Simulation summary

Pt2CuIn (space group No. 123), uniaxially strained by +2% along [100] / DFT (PBE) / density of states within about 0.2 eV of the Fermi level 0.270 states/eV per atom / energy relative to the unstrained cell 2.159 meV/atom / uniaxial stress, positive in tension 2.380 GPa
alpha-Pt2Si / WC / volume 15.4 Å³/atom; vs observed: volume 15.49 Å³/atom (diffraction)
NbP (space group No. 109), -1.5% (100) biaxial strain / DFT (PBE) / energy relative to the unstrained cell 7.007 meV/atom / mean in-plane stress, positive in tension -4.532 GPa
MgB2SnO6 (space group R-3) / DFT (r2SCAN) / lowest optical phonon at the zone centre (negative if imaginary) 218.0 cm⁻¹ / mean electronic relative permittivity 3.173 / long-wavelength refractive index (mean over directions) 1.781 / birefringence (extraordinary less ordinary index) -0.123
Mn3AgN (space group P-4m2), -1.5% biaxial strain in the (001) plane / DFT (r2SCAN) / calculated band gap 0.00 eV
VPt2Se4Te2 (space group No. 164), +1% (0001) biaxial strain / PBE+D3(BJ) / volume 21.8 Å³/atom
L12 TaIr3 (space group Pm-3m) / DFT (r2SCAN) / lattice constant a 3.905 Å / density 21.13 g/cm³ / mean distance to the nearest neighbour 2.761 Å / shortest distance from Ir to its first shell of neighbours 2.761 Å / longest distance from Ir to its first shell of neighbours 2.761 Å; vs observed: a = 3.889 Å (diffraction), density 20.6 g/cm³ (approximate)
HgBe3S4 (space group P3m1) / SevenNet-0 (machine-learned potential) / volume 17.0 Å³/atom
beta-Ga2Se3 (space group No. 9) / HSE06@PBE / calculated band gap 1.81 eV; vs observed: band gap 1.98 eV (β, 300 K, electrical)
LiNiP2O7 (space group No. 5) / DFT (r2SCAN) / net magnetic moment 0.09 μB/atom
hcp Co (space group No. 194), +1% (0001) biaxial strain / DFT (PBEsol) / strain normal to the (0001) plane -0.551 %
Ga4Te2SeS, sheet, -2% uniaxial strain along a shortest lattice vector / DFT (PBEsol) (remark: doubtful) / ionization energy 5.32 eV
TlAlPAs (space group R3m) / PET-OMAD-S (machine-learned potential) / volume 24.9 Å³/atom
Cd5S2SeTe2 (space group No. 119), uniaxially strained by +1.2% along [001] / SevenNet-l3i5 (machine-learned potential) / volume 30.8 Å³/atom
Al5InTe3Se3, freestanding sheet, in-plane ε_xx = ε_yy = +1% / HSE06@PBE (remark: doubtful) / electron affinity 3.44 eV
LiCu2 (space group No. 191) / rSCAN / calculated band gap 0.00 eV